Simulation summary

| Formula | Space group | Case | Method | Remark | Result | experiment |
|---|---|---|---|---|---|---|
| Ni<sub>5</sub>Cu<sub>2</sub>Sb | I4/mmm | - | r2SCAN+rVV10 | - | formation energy -0.03 eV/atom | - |
| MgCdSe2 | Pna21 | - | HSEsol | - | electronic permittivity 5.07; lowest optical vibration at Γ 41 cm⁻¹; highest vibration at Γ, with the longitudinal shift 318 cm⁻¹ | - |
| K<sub>2</sub>Mo<sub>3</sub>O<sub>10</sub> (potassium trimolybdate) | C2/c | - | r²SCAN | - | formation energy -2.21 eV/atom | - |
| Dy2ZrS5 | Pnma | - | Boltzmann equation in r2SCAN | - | share of the lattice thermal conductivity that is tunnelling between modes at 300 K by the Boltzmann equation in r2SCAN 9.18 %; ratio of the best direction's lattice thermal conductivity to the worst's at 300 K by the Boltzmann equation in r2SCAN 1.42; lattice thermal conductivity in its worst direction at 300 K by the Boltzmann equation in r2SCAN 2.26 W/(m K); mean width of the phonons, as a share of their frequency, at 300 K by the Boltzmann equation in r2SCAN 1.94 %; mean lattice thermal conductivity in r2SCAN at 300 K 2.79 W/(m K) | - |
| Mg<sub>2</sub>HgSe<sub>3</sub> | Cc | element: Hg | r2SCAN+rVV10, harmonic | - | lowest optical phonon at Γ (negative if imaginary) by r2SCAN 27 cm⁻¹; highest phonon at Γ without the LO shift by r2SCAN 303 cm⁻¹; lowest phonon among the waves that double the cell (negative if imaginary) by r2SCAN 22 cm⁻¹; most imaginary phonon (negative, or 0 if there is none) by r2SCAN 0 cm⁻¹; top of the phonon spectrum by r2SCAN 325 cm⁻¹; mean phonon frequency by r2SCAN 162 cm⁻¹ | - |
| Ba<sub>2</sub>Cu<sub>2</sub>S<sub>3</sub> | C2/m | - | HSE06 | - | volume 22.9 Å³/atom | - |
| Sc<sub>6</sub>MoO<sub>12</sub> | R-3 | - | a learned potential, quasi-harmonic to first order, on a structure that the potential relaxed and DFT didn't | - | mean linear thermal expansion at 300 K by a learned potential 7.3 10⁻⁶/K; mean linear thermal expansion from 300 to 1000 K by a learned potential 8.7 10⁻⁶/K; mean Grüneisen parameter at 300 K by a learned potential 1.43; thermal pressure coefficient at 300 K by a learned potential 3.93 MPa/K; thermal expansion along a at 300 K by a learned potential 6.9 10⁻⁶/K; thermal expansion along b at 300 K by a learned potential 6.9 10⁻⁶/K | - |
| ZrSnO4 | Cmmm | - | r2SCAN with independent particles and HSE06's gap, where absorption reaches 1 per μm | 0.71 eV above the gap | photon energy at which absorption reaches 1 per μm 4.61 eV | - |
| Si2Te | Cmcm | - | r2SCAN+rVV10 | - | shear modulus 22 GPa; Young's modulus 54 GPa | - |
| MgVO<sub>3</sub> | Cmcm | - | HSE06, on the structure from r2SCAN | - | electronic permittivity 2.99 | - |
| Er<sub>2</sub>NiSn<sub>6</sub> | Cmmm | - | r²SCAN | - | shear modulus 45 GPa; Young's modulus 111 GPa | - |
| Mg<sub>5</sub>Ag | Amm2 | (1 0 0)-oriented surface | r²SCAN | - | surface energy 0.68 J/m2 | - |
| zinc-blende CoO | F-43m | - | r²SCAN | - | largest atomic moment 2.29 μB; magnetisation 0.00 T; lead of parallel spins over the best other order -139 meV per magnetic atom | CoO (Fm-3m): ordered moment 3.98 μB (for Co, at a low temperature) |
| quaternary Heusler TiFeCoAl | - | - | r2SCAN+rVV10 | - | formation energy -0.47 eV/atom | - |
| Ba3SbBO3 | P63/mmc | - | HSE06 | - | calculated band gap 2.38 eV | - |
| SrAlSiN3 | Cc | temperature: 600, bands: hse06, carriers: holes, doping: 19 | AMSET without the carriers' screening of phonons (r2SCAN's bands fitted to HSE06's, with spin-orbit coupling) | - | mobility of holes at 600 K by AMSET 6 cm²/(V s); mobility of holes at 600 K by AMSET along the second-best axis 4 cm²/(V s); share of polar phonons in the pure crystal's scattering of holes at 600 K 97 %; rate at which polar phonons scatter holes in the pure crystal at 600 K 278.0 per ps; mobility with 10¹⁹ holes per cm³ at 600 K by AMSET 5 cm²/(V s); conductivity with 10¹⁹ holes per cm³ at 600 K by AMSET 9 S/cm | - |
| 2H-TaTe2 | P63/mmc | - | r²SCAN | - | width of the hyperbolic range of photon energy 0.11 eV; chroma C* 2; lightness L* 66; redness a* -1; yellowness b* -2; least plasma energy over polarisations 1.42 eV | - |
| Th3P4-type hafnium(IV) nitride | - | - | r²SCAN | - | electronic permittivity by r2SCAN 10.08 | - |
| Mg<sub>3</sub>TcN<sub>4</sub> | Pmn2<sub>1</sub> | - | r²SCAN | - | density 3.69 g/cm³; energy above competing phases 3 meV/atom; cohesive energy 4.54 eV/atom; states at Fermi level 0.30 per eV per atom | - |
| ordered Ga<sub>0.5</sub>Al<sub>0.5</sub>P | P-4m2 | - | HSE06 | - | volume 20.4 Å³/atom | - |
| Cu3In2GaSe6 | C2 | - | r2SCAN+rVV10 | - | shear modulus 25 GPa; Young's modulus 68 GPa | - |
| ordered GeSe<sub>0.5</sub>S<sub>0.5</sub> | P2<sub>1</sub>/m | - | DD-r2SCANH with spin-orbit coupling | - | calculated band gap 1.13 eV | GeSe0.5S0.5 (alloy, Pnma): band gap 1.38 eV (polarised absorption and photoreflectance) |
| MnIr2 | Cm | (11-2) surface | r²SCAN | - | surface energy 2.46 J/m2 | - |
| TiMoC<sub>2</sub> | P6<sub>3</sub>/mmc | - | r²SCAN | - | net magnetic moment 0.00 μB/atom | - |
| perovskite YbVO<sub>3</sub> | - | - | r²SCAN | - | net magnetic moment 0.20 μB/atom | - |
| Hf<sub>3</sub>SnC | Cmcm | - | r²SCAN | - | lowest plasma frequency of any direction 2.64 eV; highest plasma frequency of any direction 5.14 eV; plasma frequency along a 5.14 eV; plasma frequency along b 2.64 eV; plasma frequency along c 3.46 eV; root-mean-square Fermi velocity 5.07 10⁵ m/s | - |
| Mn<sub>2</sub>Ni | I4/mmm | - | r²SCAN | - | volume 13.1 Å³/atom | - |
| cubic cadmium(II) sulfide | F-43m | - | a fit to the RPA's screening (on r2SCAN's bands) | - | inverse range of the screening 1.22 Å⁻¹ | - |
| Sc<sub>4</sub>O<sub>5</sub> | I4/m | - | r2SCAN, with independent particles | - | film's extinction coefficient k at 365 nm 0.22; film's refractive index n at 365 nm 1.39 | - |
| La5Si3N9 | Cmce | - | Meep, on r2SCAN with the gap of HSE06 | - | efficiency of a flat lens's zone at 365 nm 45.3 % | - |
| Ti<sub>4</sub>WN<sub>4</sub> | I4/m | - | r²SCAN | - | shear modulus 185 GPa; Young's modulus 456 GPa | - |
| BaCoO2 | P3121 | - | Boltzmann equation in r2SCAN+U | - | share of the lattice thermal conductivity that is tunnelling between modes at 300 K by the Boltzmann equation in r2SCAN+U 10.88 %; mean width of the phonons, as a share of their frequency, at 300 K by the Boltzmann equation in r2SCAN+U 3.20 % | - |